First-principles data

## BaTiP$_2$S$_8$ in P-3, +4.5% equibiaxial strain in (0001), other strain components zero
r2SCAN+D3(BJ)-ATM results
theoretical min. direct gap: 1.125 eV

## barium calcium zinc arsenide BaCaZnAs$_2$ in Cmc2$_1$
DFT (PBEsol) results
theoretical min. direct gap: 0.596 eV

## K2Na2MgZn3P4 in Fmm2, +2% uniaxial strain along [100]
hybrid DFT (HSE06) results
theoretical min. direct gap: 1.590 eV
strain energy: 2.044 meV per atom
axial stress under uniaxial loading (tensile positive): 1.463 GPa

## h-BN, +3% [0001]/[1-100] shear strain
GW (G₀W₀@HSE06) results
theoretical min. direct gap: 6.938 eV
measured: BN (hexagonal (layered), P63/mmc): smallest direct gap 6.42 eV (film, 300 K, photocurrent excitation spectroscopy)